Calculated properties

With r2SCAN+D4, we obtain for Al2BNP2 (space group Cm) a calculated band gap of 0.64 eV. Calculations on TiZrSi2 (space group C2/m, no. 12) with r2SCAN meta-GGA yield a volume of 16.3 Å³ per atom. Calculations on CaCo2SiSn (space group I4mm, no. 107) with DFT (PBEsol) yield an energy of formation of -0.45 eV per atom. With HSE06 hybrid DFT, we obtain for Ti4MoWC4 (space group Pm, no. 6) (+1.5% (001) biaxial strain) a density of states within about 0.2 eV of the Fermi level of 0.221 states/eV per atom, an energy relative to the unstrained cell of 8.476 meV/atom and a mean in-plane stress, positive in tension of 7.352 GPa. With HISS, we obtain for YSc3Ga2N6 (space group P2/m, no. 10) a calculated band gap of 2.26 eV. Calculations on Mg2Bi2O7 (space group C2/m, no. 12) with MACE-MPA-0 (machine-learned potential) yield a lowest optical phonon at the zone centre (negative if imaginary) of -88.69 cm⁻¹. Calculations on TiAg (space group Pm-3m) with HSE06 hybrid DFT (remark: without LO-TO splitting) yield a top optical phonon of 192 cm⁻¹. With PET-OMat-S (machine-learned potential), we obtain for chalcopyrite CuAlSe2 (space group I-42d) (+1.5% uniaxial strain along [110]) a lowest optical phonon at the zone centre (negative if imaginary) of 54.55 cm⁻¹. With r2SCAN meta-GGA, we obtain for SrSn4Se2S3 (space group Immm) (remark: doubtful: the gap is so narrow that the bands may be inverted) a mean electron mass of 0.15 electron masses. With BEEF-vdW, we obtain for wurtzite boron monoarsenide (-0.5% (10-10) biaxial strain) a volume of 13.9 Å³ per atom. As measured, unstrained BAs (F-43m) has a volume of 13.63 Å³/atom (diffraction). With DFT-LDA, we obtain for YVS4 (space group P-1, no. 2) (remark: doubtful) a mean electron mass of 1.48 electron masses. Calculations on zirconium dialuminide (space group P6/mmm, no. 191) with SCAN yield a density of states within about 0.4 eV of the Fermi level of 0.427 states/eV per atom.